{"compound": "tetragonal RhV", "space_group": "P4/mmm", "method": "PBEsol", "average volume per atom [Å³ per atom]": 13.2, "lab value": "volume = 13.58 Å³/atom (diffraction)"}
{"compound": "tetragonal K₂NaCl₃", "space_group": "I4/mmm", "method": "r²SCAN", "unit-cell edge length a [Å]": 4.337, "unit-cell edge length c [Å]": 18.14, "theoretical density [g/cm^3]": 2.020, "nearest-neighbor distance averaged over all atoms [Å]": 2.943}
{"compound": "cubic W₂TaTi", "space_group": "F-43m", "method": "PET-OMat-S (machine-learned potential)", "remark": "without LO-TO splitting", "highest-frequency Γ mode without LO–TO splitting [cm⁻¹]": 247}
{"compound": "tetragonal PtS", "system": "+2% uniaxial strain along [100]", "method": "GW (G0W0@r2SCAN)", "calculated direct band gap [eV]": 1.459, "lab value": "unstrained PtS (P42/mmc): optical gap = 1.4 eV (at an unstated temperature, by diffuse reflectance)"}
{"compound": "monoclinic ThCdK₂Te₄", "space_group": "P2/m", "method": "r2SCAN+D4", "ΔE_f [eV/atom]": -1.18}
{"compound": "monoclinic Ga₂STe₂", "space_group": "Cm", "method": "PBEsol", "static dielectric constant ε_0": 13.1}
{"compound": "monoclinic ScAgMgTe₃", "space_group": "Cm", "method": "vdW-DF", "average volume per atom [Å³ per atom]": 36.0}
{"compound": "monoclinic CaH₄O₂BrCl", "space_group": "Cm", "system": "on the lattice of SrH4O2BrCl", "method": "PBEsol", "remark": "without LO-TO splitting", "highest-frequency Γ mode without LO–TO splitting [cm⁻¹]": 3475}
{"compound": "hexagonal Cu₂Sr", "space_group": "P6/mmm", "method": "PBEsol", "remark": "without LO-TO splitting", "highest-frequency Γ mode without LO–TO splitting [cm⁻¹]": 191}
{"compound": "hexagonal LaFrS₂", "space_group": "P6₃/mmc", "system": "on the lattice of FrLuS2", "method": "HSE06+BSE", "refractive index n at 589 nm with electron-hole interaction": 2.558}
{"compound": "cubic ordered Sr₀.₇₅Ba₀.₂₅S", "space_group": "Pm-3m", "method": "PBEsol", "orientationally averaged effective hole mass (harmonic average) [m_e]": 0.530, "G_VRH [GPa]": 31.65, "Hill Young's modulus E_H [GPa]": 78.72, "elastic stiffness c11 [GPa]": 116.7, "elastic stiffness c12 [GPa]": 18.39}
{"compound": "cubic RhAuMnHf", "space_group": "F-43m", "system": "on the lattice of HfMnRuRh", "method": "OFR2", "magnetization M [μ_B/atom]": 1.09}
{"compound": "tetragonal BaS₃", "space_group": "P-42₁m", "method": "PBEsol", "average volume per atom [Å³ per atom]": 23.8, "lab value": "BaS3 (P21212): volume = 24.16 Å³/atom (diffraction)"}
{"compound": "Al4N2PSb", "space_group": "Pm", "system": "+1.5% uniaxial strain along [001]", "method": "PBEsol", "unit-cell edge length a [Å]": 5.784, "unit-cell edge length b [Å]": 3.506, "unit-cell edge length c [Å]": 6.395, "theoretical density [g/cm^3]": 3.697, "nearest-neighbor distance averaged over all atoms [Å]": 2.066, "d_min(Sb–first shell) [Å]": 2.587}
{"compound": "trigonal Cu₂LaSrSb₂", "space_group": "P-3m1", "method": "r²SCAN", "ρ_0 × λ (∥ c) [10⁻¹⁶ Ω m²]": 158.7}
{"compound": "anticotunnite Li₂O", "system": "+0.8% uniaxial strain along [100]", "method": "PBEsol", "calculated direct band gap [eV]": 5.657}
{"compound": "NbFeSb", "space_group": "F-43m", "system": "-2% biaxial strain in the (001) plane", "method": "PET-MAD-S 1.6 (machine-learned potential)", "average volume per atom [Å³ per atom]": 16.9}
{"compound": "Mg3PBr3", "space_group": "Pm", "method": "SCAN", "remark": "doubtful", "orientationally averaged effective hole mass (harmonic average) [m_e]": 0.671}
{"compound": "orthorhombic NbBiO₄", "space_group": "Cmc2₁", "method": "PBEsol", "remark": "without LO-TO splitting", "highest-frequency Γ mode without LO–TO splitting [cm⁻¹]": 857, "lab value": "NbBiO4 (Pnna): highest zone-centre phonon = 894 cm⁻¹ (powder, Raman scattering at room temperature)"}
{"compound": "trigonal PtZrS₂Te₂", "space_group": "P3m1", "method": "rev-vdW-DF2", "lowest zone-center optical phonon frequency (negative if imaginary) [cm⁻¹]": 24.61}
{"compound": "NbCoIrSi2", "space_group": "I-4m2", "method": "r²SCAN", "average volume per atom [Å³ per atom]": 13.8}
{"compound": "CuIn3Sb2Te2", "space_group": "P-4m2", "system": "-3% uniaxial strain along [100], other dimensions held", "method": "BEEF-vdW", "calculated electronic band gap [eV]": 0.00}
{"compound": "orthorhombic TiNaKRbOF₅", "space_group": "Imm2", "method": "PBEsol", "average high-frequency dielectric constant": 2.377, "n_∞ (orientational average)": 1.542}
{"compound": "monoclinic GeClBr", "space_group": "C2/m", "method": "LDA", "average volume per atom [Å³ per atom]": 25.6}